Computed values

compound; space group; system; lab value; functional; remark; result
Ba3Ge7S17; P1; -; -; HSEsol; -; enthalpy of formation -0.85 eV/atom
Cr2F5; Fmmm; -; Cr2F5 (C2/c): ordered moment = 3.59 μB (for Cr, 2 K, neutron powder diffraction); r²SCAN+U; -; "maximum local magnetic moment 2.91 μB; magnetic polarization J 0.00 T; ferromagnetic stabilization energy relative to the lowest competing magnetic order -71.5 meV per magnetic atom"
Cs3Ag4C16Cl7; Pm; -; -; r²SCAN+rVV10; -; net spin moment 0.00 μB per atom
LiMgAuSn; F-43m; -; -; r²SCAN; -; "mass density 7.75 g cm⁻³; energy of cohesion 2.86 eV/atom; DOS at E_F 0.30 per eV per atom"
Y2BiAs; R-3m; -; -; the RPA on formation and cohesion (on PBEsol's orbitals); -; E_coh (RPA) 4.73 eV/atom
SrLa2Au3Te3; P-62m; -; -; GGA-PBE; -; net spin moment 0.00 μB per atom
Ag8Te5Se3; P1; -; -; GGA-PBE; -; "mass density 6.84 g cm⁻³; energy of cohesion 2.55 eV/atom"
PdRuF7; P2_1/m; -; -; r²SCAN+rVV10; -; calculated smallest direct band-gap energy E_g,dir 0.43 eV
YMg2NiAl2; Cmcm; -; -; GGA-PBE; -; "mass density 3.57 g cm⁻³; formation energy with respect to competing phases -5 meV atom⁻¹; energy of cohesion 3.58 eV/atom; DOS at E_F 0.36 per eV per atom"
LaBiO2Te; Cmcm; -; -; HSE06+D3; -; "calculated smallest direct band-gap energy E_g,dir 2.09 eV; mass density 8.38 g cm⁻³; formation energy with respect to competing phases 15 meV atom⁻¹"
La5S4Cl; I4/m; -; -; r²SCAN; -; cell volume per atom 25.4 Å3/atom
CoH; Fm-3m; double counting: fixed, kelvin: 600; -; PBEsol+DMFT at 600 K with a fixed double counting, paramagnetic; -; "paramagnetic DMFT band gap 0.0 eV; largest long-time local moment (z component, paramagnetic DMFT) 1.3 μB; largest unscreened (instantaneous) local moment along one axis within DMFT 1.70 μB"
YMnGa; Amm2; -; -; r²SCAN; the magnetic order is undecided; "maximum local magnetic moment 4.03 μB; magnetic polarization J 0.00 T; spin polarization ratio at the Fermi energy (absolute value) 0.0 %; ferromagnetic stabilization energy relative to the lowest competing magnetic order -161 meV per magnetic atom"
LuO(OH); Pmn2_1; -; -; r²SCAN+D4, Reuss's bound at 300 K; -; bulk modulus (Reuss bound) at 300 K calculated with r²SCAN 117.4 GPa
La3Ag3Bi4; I-43d; -; -; GGA-PBE; -; enthalpy of formation -0.66 eV/atom
Cs3Fe4(PO4)4; P1; -; -; r²SCAN; -; cell volume per atom 17.2 Å3/atom
CsMnAu4Zn3; Cm; -; -; r²SCAN; -; "maximum local magnetic moment 4.12 μB; magnetic polarization J 0.25 T; spin polarization ratio at the Fermi energy (absolute value) 7 %; ferromagnetic stabilization energy relative to the lowest competing magnetic order 7 meV per magnetic atom"
CaSO4; Cmcm; -; formation enthalpy = -1432.7 kJ/mol (anhydrous, 298 K); r²SCAN; -; enthalpy of formation -2.35 eV/atom
NaMoO3; Pm-3m; -; -; r²SCAN; -; "mass density 4.80 g cm⁻³; formation energy with respect to competing phases 12 meV atom⁻¹; energy of cohesion 5.23 eV/atom; DOS at E_F 0.21 per eV per atom"
RbLi2AsS4; I-42m; -; -; r²SCAN; -; net spin moment 0.00 μB per atom
Ba4Sb2IBr; R-3m; -; -; r²SCAN+rVV10; -; "mass density 4.79 g cm⁻³; formation energy with respect to competing phases 9 meV atom⁻¹; energy of cohesion 3.91 eV/atom"
LiCr2F6; P4_2nm; -; -; r²SCAN+U; -; cell volume per atom 11.3 Å3/atom
NiMn(SeO3)2; P2_1/c; -; -; r²SCAN+U; -; cell volume per atom 11.7 Å3/atom
Ba4SnTeS4; I4/mmm; -; -; r²SCAN; -; enthalpy of formation -1.95 eV/atom
Ca2Fe2O5; Pbam; -; -; r²SCAN+U; -; calculated smallest direct band-gap energy E_g,dir 2.73 eV
MnCo3N; Pm-3m; -; -; r²SCAN; -; "maximum local magnetic moment 3.88 μB; magnetic polarization J 1.87 T; spin polarization ratio at the Fermi energy (absolute value) 15 %; ferromagnetic stabilization energy relative to the lowest competing magnetic order 214 meV per magnetic atom"
Cl4O7; P1; -; -; r²SCAN+D4; -; calculated bandgap 1.98 eV
CrSeI; Pmmn; -; -; r²SCAN; -; enthalpy of formation -0.76 eV/atom
Yb5As2Te; I4/mcm; -; -; GGA-PBE; -; "mass density 8.78 g cm⁻³; energy of cohesion 3.16 eV/atom; DOS at E_F 0.43 per eV per atom"
defect chalcopyrite HgIn2Te4; -; -; band gap = 0.86 eV (defect chalcopyrite (uncertain), 298 K); HSE; -; calculated bandgap 1.30 eV
cubic CaGeO3 perovskite; -; -; -; HSE; -; calculated bandgap 2.89 eV
Ti4B4O; Pmmm; non-spin-polarized; -; r²SCAN; -; "shear modulus μ 168 GPa; modulus of elasticity 408 GPa"